Simulation summary

According to PBEsol, delta-NbNi3 (+1.5% equibiaxial strain in (001), other strain components zero) has a density of states within about 0.2 eV of the Fermi level of 0.668 states/eV per atom, an energy relative to the unstrained cell of 7.957 meV/atom and a mean in-plane stress, positive in tension of 7.378 GPa. According to PBE+U, NaMnGe2O6 in C2/c has an energy of formation of -2.1 eV per atom. At the LDA level, HfZrMoN3 in P3m1 shows a volume of 11 Å³ per atom. According to PBEsol, Fe6AlAsN2 in I-42m has an energy of formation of -0.3 eV per atom. According to HSE06@PBE, Cs2AgInCl6 double perovskite in Fm-3m has a theoretical smallest direct gap of 2.255 eV. At the r²SCAN+rVV10 level, Cu2Nb4O11 in C2/m shows a theoretical band gap of 0.7 eV. Measurements on Pb0.5Sr0.5TiO3 (alloy) find an optical gap of 3.55 eV (film). At the PBEsol+U level, SrPbTi2O6 in I-42m (+2.25% biaxial strain in the (110) plane) shows a theoretical band gap of 2.1 eV. At the RPBE level, TaMoC2 in R-3m (at a pressure of 9 GPa) shows a density of states within about 0.2 eV of the Fermi level of 0.441 states/eV per atom and a mean Fermi velocity of 5.695 10⁵ m/s. According to PBE, NiWF6 in R-3 (remark: doubtful) has an energy of formation of -2.0 eV per atom. As measured, GaN (P63mc) has a band gap of 3.39 eV (2H, direct). At the TPSS level, α-GaN shows a theoretical band gap of 1.7 eV. At the PBEsol level, SnTe2 in Pa-3 shows a theoretical band gap of 0.0 eV. According to revTPSS, GeSiO4 in Cc has a volume of 16 Å³ per atom. At the PET-OMat-S (machine-learned potential) level, FeCo2NiB2 in Fmm2 (-3% equibiaxial strain in (100), other strain components zero) shows an energy relative to the unstrained cell of 29.26 meV/atom and a mean in-plane stress, positive in tension of -19.04 GPa. At the SevenNet-l3i5 (machine-learned potential) level, SiNb2N3 in P-3m1 ((0001) in-plane biaxial strain of -1.2%) shows an energy relative to the unstrained cell of 5.442 meV/atom and a mean in-plane stress, positive in tension of -7.397 GPa. Experiment gives SiC (2H, P63mc) at ambient pressure a band gap of 3.2 eV. At the HSE06 level, wurtzite SiC (at a pressure of 10 GPa) shows a theoretical band gap of 3.2 eV. According to MACE-MPA-0 (machine-learned potential), In6P2NAs3 in P31m has an energy of formation of -0.1 eV per atom. At the SevenNet-0 (machine-learned potential) level, NaLiIr2O4 in P2/m ((010) in-plane biaxial strain of -2.4%) shows an energy relative to the unstrained cell of 4.365 meV/atom and a mean in-plane stress, positive in tension of -2.687 GPa. At the PBEsol level, RuIr4Co3 in P2 (strained +4.5% in shear between [001] and [010]) shows a theoretical band gap of 0.0 eV. As measured, HfO2 (phase not stated) has a band gap of 5.8 eV. According to PBE0, tetragonal HfO2 has a theoretical band gap of 7.1 eV. According to PBEsol, B2 RhAl (at a pressure of 7.5 GPa) has a volume of 13 Å³ per atom. At the PBEsol level, ZrNbMo2N4 in P2/m shows an energy of formation of -1.0 eV per atom. At the r2SCAN level, Hf2ZrO6 in Immm (remark: doubtful) shows a hole mass (harmonic mean over directions) of 0.708 m_e. Experimentally, PbSnO3 (Fd-3m) has a volume of 15.39 Å³/atom (diffraction). According to MACE-MPA-0 (machine-learned potential), PbSnO3 in Amm2 has a volume of 14 Å³ per atom. At the PBEsol level, KLaTiNbO6 in F-43m shows a volume of 12 Å³ per atom. According to PBE, Co2SnSi in Imm2 (-2% biaxial strain in the (100) plane) has a longest distance from Sn to its first shell of neighbours of 2.666 Å and a strain normal to the (100) plane of 1.526 %. At the PBEsol level, a sheet of InGaSSe (-1% biaxial strain in its plane) shows an electron affinity of 4.1 eV. At the LDA level, C14 Laves phase NbFe2 (remark: doubtful) shows a net moment of 0.1 μB per atom. At the PET-MAD-S 1.6 (machine-learned potential) level, Ca3Hf3Cd2C2 in P-4m2 shows a volume of 21 Å³ per atom. According to r²SCAN+D3(BJ), Bi3SbTe6 in Pm (-2.4% uniaxial strain along [100]) has a volume of 34 Å³ per atom. According to PET-MAD-S 1.6 (machine-learned potential), AgGaSeTe in Cm (-1.6% [001] uniaxial strain) has a volume of 23 Å³ per atom. According to PBE+D3(BJ), VReS2Se2 in P3m1 (using the MoReS2Se2 cell parameters) has a density of states within about 0.2 eV of the Fermi level of 0.816 states/eV per atom, a spin polarisation near the Fermi level of -13.60 % and a largest spin moment on one atom of 0.504 μB. At the PBE level, FeCo3 in Pmm2 (-3% equibiaxial strain in (010), other strain components zero) shows a mean Fermi velocity of 2.309 10⁵ m/s, a largest spin moment on one atom of 2.401 μB, an energy relative to the unstrained cell of 34.13 meV/atom and a mean in-plane stress, positive in tension of -17.89 GPa.